First-principles data

1. In2GaAlP4 (R3m), -1.6% biaxial strain in the (0001) plane: DFT (LDA) hole eff. mass (directional harmonic avg.) 0.215 mₑ
2. C12H12O4 (C2/m), under 1.5 GPa pressure: DD-r2SCANH computed VBM–CBM gap 7.73 eV
3. CO2-III: HSE06+D3 atomic volume 15.2 Å³/atom; vs measured: CO2 (Pa-3): volume 14.82 Å³/atom (150 K, diffraction)
4. Nb2MoNi (Fm-3m): SOGGA11 N(E) within ~0.2 eV of EF 1.204 states/eV per atom, average Fermi velocity 3.221 10⁵ m/s, G_Hill 48.74 GPa, E_VRH 134.2 GPa, elastic stiffness c11 233.0 GPa, elastic stiffness c12 155.3 GPa
5. L12 TiAl3, -1% strain applied along the [110] axis: DFT-r2SCAN N(E) within ~0.2 eV of EF 0.547 states/eV per atom, average Fermi velocity 5.416 10⁵ m/s, strain-induced change in total energy 1.011 meV per atom, uniaxial stress σ (positive in tension) -2.165 GPa
6. Ag3NO3Se (R3c), +1% uniaxial strain along [1-100]: DFT-HSE06 computed direct gap Eg,dir 1.982 eV
7. Au3Ag4Pd2In3 (P3m1): DFT-r2SCAN atomic volume 18.3 Å³/atom
8. Cu2SiSe3 (P21/c), (001)-plane biaxial strain: +0.75%: M11 (remark: doubtful: the k-points may have missed a band edge, or a crossing of bands) computed VBM–CBM gap 6.51 eV
9. TlGaTe2 (Ama2), in the CsGaTe2 lattice: DFT-PBEsol average electron effective mass 0.51 mₑ
10. cubic SrVO3 (Pm-3m), +2.25% shear strain between [110] and [001]: DFT-HSE06 net magnetization 0.20 μB/atom
11. TiNbO4 (I-4m2), +4.5% shear strain between [100] and [001]: DFT-PBEsol N(E) within ~0.2 eV of EF 0.612 states/eV per atom, spin polarisation near the Fermi level 52.55 %, maximum local spin moment 0.393 Bohr magnetons, strain-induced change in total energy 2.243 meV per atom, shear stress τ 1.339 GPa
12. Au3NbS3Se (R3m): PET-OMat-S (machine-learned potential) compression modulus 34 GPa
13. Pb2BiNbO6 (R3): DFT (LDA) (remark: doubtful: it includes the strain energy of another functional's geometry) heat of formation -1.94 eV atom⁻¹
14. PdGe4 (P3121): DFT-r2SCAN elastic stiffness c44 39.58 GPa, νH 0.320, longitudinal wave speed cL in a polycrystal 4.345 km/s, shear sound speed (polycrystalline) 2.236 km/s, θD from the mean sound velocity 283.4 K
15. CsFeO6I (P312), under 5 GPa pressure: DFT-PBEsol maximum local spin moment 1.666 Bohr magnetons
16. TaW4V4 (I4/mmm): SevenNet-0 (machine-learned potential) wavenumber of the lowest-lying optical phonon at the Brillouin zone centre (negative if imaginary) 67.14 cm⁻¹
17. Cu5Zn2Ga (I4/mmm), +3.6% uniaxial strain along [110], other dimensions held: DFT-r2SCAN N(E) within ~0.2 eV of EF 0.277 states/eV per atom, strain-induced change in total energy 8.947 meV per atom, uniaxial stress σ (positive in tension) 6.327 GPa
18. V2MoO6 (P-31m), (0001)-plane biaxial strain: +1.2%: DFT-r2SCAN N(E) within ~0.2 eV of EF 0.287 states/eV per atom, spin polarisation near the Fermi level 100 %, maximum local spin moment 1.478 Bohr magnetons, strain-induced change in total energy 3.102 meV per atom, ⟨σ∥⟩ (tension positive) 4.394 GPa
19. ordered LaAl0.75Ga0.25 (C2/m): DFT-r2SCAN θD from the mean sound velocity 277.4 K
20. Ta6NiAl (Pm-3): PET-OMat-S (machine-learned potential) (remark: without LO-TO splitting) top zone-centre optical mode 302 cm⁻¹
21. HgCd2SSe2 (Cm): PET-OMat-S+D3(BJ) (machine-learned potential) atomic volume 27.7 Å³/atom
22. Ir2Rh3Ag (P3m1), +1.5% strain along the [0001] axis, no transverse cell relaxation: DFT-PBEsol N(E) within ~0.2 eV of EF 1.256 states/eV per atom, strain-induced change in total energy 3.903 meV per atom, uniaxial stress σ (positive in tension) 5.875 GPa
23. ZnBeSeTe (P3m1): DFT-PBEsol atomic volume 22.3 Å³/atom
24. Si2CO6 (C2): DFT-HSE06 computed direct gap Eg,dir 8.335 eV